Simulation summary

## KNa2Li6Sb3 [Immm], (031) surface
r2SCAN meta-GGA results
E_surf: 0.39 J m-2

## Li5Ti10B24 [P6/mmm]
r2SCAN meta-GGA results
average surface energy γ_avg of the Wulff particle: 0.59 J m-2
percentage area of the main crystallographic form in the equilibrium habit: 86 %
flatness of the minimum-surface-energy crystal shape: 12.49
elongation of the Wulff polyhedron: 1
sphericity of the Wulff shape: 0.40

## (COS)(CO2)7 [P21], (101) surface
r2SCAN+rVV10 results
E_surf: 0.13 J m-2

## Zr4TiAgIn2 [I4/mcm], (210) surface
r2SCAN meta-GGA results
E_vac − EF: 3.96 eV

## Bi2AsS2 [C2/m]
rev-vdW-DF2 results
magnetization M: 0.00 μB/atom

## Sc2WC2 [C2/c], interstitial He
r2SCAN meta-GGA results
remark: in a cell of 20 atoms
He binding energy (one added atom): -2.00 eV
change in cell volume induced by one extra helium atom: 5.5 Å^3

## Ca3Co4Si4 [I-43m]
r2SCAN meta-GGA results
magnetization M: 0.00 μB/atom

## Ta8SnBi [P4mm]
r2SCAN+rVV10 results
heat of formation: 0.05 eV per atom

## TaN [P6_3/mmc]
r2SCAN meta-GGA results
heat of formation: -1.25 eV per atom
expt.: TaN (hexagonal): formation enthalpy -251 kJ/mol (298 K)

## TaMoTeF15 [P-3]
r2SCAN+rVV10 results
magnetization M: 0.00 μB/atom

## weberite-type Sm3TaO7 [Cmcm]
PBE0 results
remark: 4f moments left out
magnetization M: 0.00 μB/atom

## Sc4Zr3O12 [P-1]
G₀W₀@r2SCAN (with r2SCAN's spin-orbit coupling added) results
calculated G0W0+SOC direct band gap: 6.43 eV
calculated ΔEg (direct minus fundamental, SOC-corrected G0W0): 0.03 eV

## AgZnInTe3 [Cm]
r2SCAN+rVV10 results
elastic shear modulus: 16 GPa
Young's modulus E: 44 GPa

## orthorhombic GeSe
HSE06+D3 results
calculated minimum direct band gap: 1.41 eV
calculated E_gap with SO coupling: 1.35 eV
volumetric mass density: 5.42 g cm⁻³
formation energy ΔEcp relative to the most competing phases: -42 meV atom⁻¹
expt.: smallest direct gap 1.15 eV (single crystal, room-temperature absorption), band gap 1.16 eV (orthorhombic), density 5.6 g/cm³

## TiPd4Zn3 [P2_1]
r2SCAN meta-GGA results
volumetric mass density: 9.63 g cm⁻³
formation energy ΔEcp relative to the most competing phases: 104 meV atom⁻¹
atomization energy per atom: 3.70 eV per atom
DOS at the Fermi level: 0.46 per eV per atom

## K2C6ON8 [Fddd]
r2SCAN meta-GGA results
heat of formation: -0.30 eV per atom

## spinel LiRh2O4
r2SCAN meta-GGA results
volumetric mass density: 6.03 g cm⁻³
atomization energy per atom: 4.63 eV per atom
DOS at the Fermi level: 0.554 per eV per atom

## Ni3MnO6(10-14) slab [R3]
r2SCAN meta-GGA results
remark: may be polar
E_surf: 1.53 J m-2

## MoPd [P4/nmm]
DFT (PBEsol) results
magnetization M: 0.00 μB/atom

## K2DyReO6 [Fm-3m]
PBE0 results
remark: 4f levels left out
calculated minimum direct band gap: 3.66 eV

## ZrIr [Cmcm]
r2SCAN meta-GGA results
magnetization M: 0.00 μB/atom

## Se2S [C2]
HSE06 hybrid DFT results
calculated minimum direct band gap: 3.08 eV
calculated E_gap with SO coupling: 2.82 eV
volumetric mass density: 3.12 g cm⁻³
formation energy ΔEcp relative to the most competing phases: 35 meV atom⁻¹

## Li2MgB4C4 [P2_1/m]
r2SCAN+rVV10 results
magnetization M: 0.00 μB/atom

## BiNbO4 [P2/c]
r2SCAN meta-GGA results
cell volume per atom: 13.2 Å3/atom
expt.: BiNbO4 (P-1): volume 13.55 Å³/atom (diffraction)

## Li3Zr12O8N8(001) slab [P2/m], slab: large
RPBE results
adsorption energy of H2O calculated with the RPBE functional: -0.60 eV

## TlAgS [Pnma], (201) surface
r2SCAN meta-GGA results
E_surf: 0.29 J m-2

## CsC8 [Cmmm]
r2SCAN meta-GGA results
heat of formation: -0.07 eV per atom
expt.: CsC8 (phase not stated): formation enthalpy -84.5 kJ/mol (from graphite and excess metal)

## ZnAl2GeN4 [Pmn2_1]
HSE06 hybrid DFT results
HSE06 hole complexity factor: 1.9
HSE06 hole effective mass along the lightest direction: 0.81 m_0
HSE06 hole effective mass along the heaviest direction: 6.12 m_0
smallest HSE06-calculated vertical energy distance from the hole band to the next band near the VB edge: 0.04 eV
assured HSE06 complexity factor for holes: 1.9
assured hole density-of-states effective mass (HSE06): 2.59 m_0

## Ti8N7 [Fm-3m]
r2SCAN meta-GGA results
heat of formation: -1.86 eV per atom

## MnCu2P2(01-11) slab [P-3m1]
r2SCAN meta-GGA results
E_vac − EF: 4.80 eV

## Mn3Ni8Ga5 [Pm-3m]
r2SCAN meta-GGA results
heat of formation: -0.37 eV per atom

## BeWO4 [Pm-3n], (221) surface
r2SCAN meta-GGA results
E_surf: 0.37 J m-2